First-principles data

crystal  symmetry  system  functional  remark  result  measured
CoHgO4Pd2  C2/m, no. 12  -  PET-OMAD-S (machine-learned potential)  without LO-TO splitting  highest Γ-point phonon frequency 678 cm-1  -
marcasite-type NiSb2  -  -  SevenNet-l3i5 (machine-learned potential)  -  volume 21.5 Å³/atom  volume 20.95 Å³/atom (diffraction)
ordered Hf0.5Ti0.5Si  Pmn2_1, no. 31  Zr atom occupying a Ti lattice site (ZrTi), doped with 12.5% zirconium  PBEsol  -  cell length a 3.696 angstrom; lattice parameter b 6.681 angstrom; unit-cell edge length c 5.119 angstrom; mean distance between the dopant and its 7 nearest neighbours 2.683 angstrom; ΔV_atom/V_atom 1.228 %  -
Al3As2P  P3m1, no. 156  neutral vacancy on the P sublattice (VP), 54-atom cell, chemical potentials of the pure elements  r2SCAN  doubtful: it includes the strain energy of another functional's geometry  E_form 4.76 eV  -